According to r2SCAN+D4, the (111) surface plane of cubic CuAu₃ [No. 221] (11.5 Å slab) (remark: doubtful) has a density of states within about 0.2 eV of the Fermi level of 0.411 states/eV per atom. At the DFT-PBEsol level, the point defect V_As× in tetragonal FeLiAs [No. 129] (24 atoms per supercell) (remark: doubtful) shows a density of states within about 0.4 eV of the Fermi level of 0.559 states/eV per atom, a spin polarisation near the Fermi level of -11.27 %, a net spin moment of the cell of 5.072 μB and a largest spin moment on one atom of 2.044 μB. At the HSE06+D4 level, the (11-20) surface plane of rhombohedral InGaAsBi [No. 160] (8.8 Å slab) shows a calculated band gap of 1.10 eV. According to DFT-PBEsol, the point defect Pb_Mo in cubic MoW₇ [No. 200] (with 25% lead) has a lattice constant a of 5.049 Å, a mean distance from the doped site to its 12 nearest neighbours of 2.891 Å and a change in volume per atom of 1.070 %. At the DFT-r2SCAN level, the (100) surface plane of monoclinic CuCo [No. 12] (12.1 Å slab) shows a magnetic moment of 0.89 μB/atom. At the DFT-PBE level, the point defect Nᵢ× in hexagonal Ti₅Ge₃ [No. 193] (32-atom host supercell, Ge-rich regime) (remark: doubtful: it includes the strain energy of another functional's geometry) shows a formation energy of -3.90 eV. At the HSE03 level, trigonal Si₃CGe₂ [No. 156] (remark: doubtful: the step to a band edge, which was taken from another method's bands, may not hold here) shows a calculated gap between filled and empty levels of 0.000 eV. At the DFT-PBEsol level, the (11-20) surface plane of rhombohedral SnCdP₂ [No. 160] (4.2 Å slab) shows an ionization potential of 5.52 eV. At the DFT (LDA) level, a (100) film of CoFe (about 8 Å thick, with Mn for the outermost Fe) shows a work function of 3.85 eV. According to DFT-PBEsol, the (11-20) surface of ZrWC [P3m1] (4.7 Å film) has a work function of 3.40 eV. According to DFT-PBE, the point defect O_N (site 1 of 2) in beta-Ge₃N₄ [No. 176] (on 1 of 16 sublattice sites) has a substitution energy of -0.65 eV. At the DFT-PBE level, the point defect V_Sb× in trigonal TaK₃Sb₂O₉ [No. 164] (30 atoms per supercell) shows a calculated widest gap near the Fermi level of 1.762 eV and a calculated gap between filled and empty levels of 0.000 eV. At the optB88-vdW level, the (100) surface plane of MnP-type PtSi (11.2 Å slab) shows a density of states within about 0.2 eV of the Fermi level of 0.273 states/eV per atom. At the MACE-MPA-0 (machine-learned potential) level, monoclinic Na₂CO₃ [No. 12] shows a volume of 12.2 Å³/atom. Experiment gives Na2CO3 (C2/m) a volume of 11.39 Å³/atom (110 K, diffraction). According to DFT-HSE06, the (11-20) surface plane of trigonal Na₃ClI₂ [No. 164] (6.6 Å slab) has a calculated band gap of 4.08 eV. According to HSE06@PBE, the (11-20) surface plane of rhombohedral TaNaN₂ [No. 166] (9.3 Å slab) has an ionization potential of 4.52 eV. At the r2SCAN+rVV10 level, Cu2InAlO4 [C2/m] (remark: doubtful: it includes the strain energy of another functional's geometry) shows a formation energy of -1.81 eV/atom. According to DFT-PBE, Ge3Si7 [P1] has a lattice constant a of 3.931 Å, a lattice constant b of 5.550 Å and a lattice constant c of 10.39 Å. At the r2SCAN+D3(BJ) level, the (111) surface plane of cubic LuH₂ (5.8 Å slab) (remark: doubtful: it includes the strain energy of another functional's geometry) shows a surface energy of 1.16 J/m2. At the DFT-PBEsol level, rhombohedral ZnMgSe₂ [No. 160] (remark: without LO-TO splitting) shows a highest zone-center phonon of 294 cm-1. According to DFT-PBEsol, the (010) surface of monoclinic ZrO2 [P21/c] (10.4 Å film) has a surface energy of 2.47 J/m2. In the lab, ZrO2 (monoclinic, P21/c) shows a mean surface energy of 3.4 J/m² (surface enthalpy, anhydrous surface, averaged over facets, calorimetry on nanoparticles). According to DFT-PBE, the (11-20) surface plane of trigonal PtSeTe [No. 156] (3.9 Å slab) (remark: doubtful: it includes the strain energy of another functional's geometry) has a surface energy of 0.62 J/m2. According to DFT (LDA), the (0001) surface plane of ilmenite-type MgGeO₃ (13.9 Å slab) (remark: doubtful: it includes the strain energy of another functional's geometry) has a surface energy of 1.31 J/m2. At the PBE+D3(BJ) level, SnCuO2 [P4mm] shows a density of states within about 0.2 eV of the Fermi level of 0.473 states/eV per atom. According to DFT-PBEsol, the (0001) surface plane of rhombohedral In₂O₃ (4.9 Å slab) has an electron affinity of 4.38 eV. As measured, In2O3 (Ia-3) has an electron affinity of 4.3 eV. At the DFT-PBEsol level, orthorhombic WMoTa₃C₅ [No. 44] shows a volume of 10.7 Å³/atom. According to DFT-PBE, the (110) surface plane of orthorhombic Pd₄Pt₂GeSi₂ [No. 38] (6.9 Å slab) has a work function of 4.71 eV. According to MACE-MPA-0 (machine-learned potential), orthorhombic ZnCd₂MgS₂O₂ [No. 38] has a shear modulus (Hill average) of 20.27 GPa, a Young's modulus (Hill average) of 55.55 GPa, a highest zone-centre vibration of the computed cell of 523.4 cm⁻¹, an energy of mixing from MgCd2ZnO4 and MgCd2ZnS4 in the Amm2 structure of -25.53 meV/atom, a Poisson's ratio (Hill average) of 0.370 and a longitudinal speed of sound in a polycrystal of 4.768 km/s. At the LAK level, a neutral N vacancy (next to 1 Ta and 5 W) in TaW3N4 [C2] (24-atom cell, from the pure elements) (remark: doubtful: it includes the strain energy of another functional's geometry) shows a formation energy of 0.18 eV. At the PET-OMat-S (machine-learned potential) level, IrPd2NiGe2 [P-4m2] (remark: without LO-TO splitting) shows a highest zone-center phonon of 270 cm-1. According to vdW-DF2, the point defect Ti_Zr in trigonal ZrHf₂BC₂ [No. 156] (on 1 of 4 sublattice sites) has a density of states within about 0.4 eV of the Fermi level of 0.259 states/eV per atom. At the DFT-PBEsol level, the (0001) surface plane of hexagonal VSi₂ (8.4 Å slab) shows a mean distance to the nearest neighbour of 2.465 Å, a distance between the film's outermost nuclei of 6.425 Å and a shortest distance between two atoms of 2.421 Å.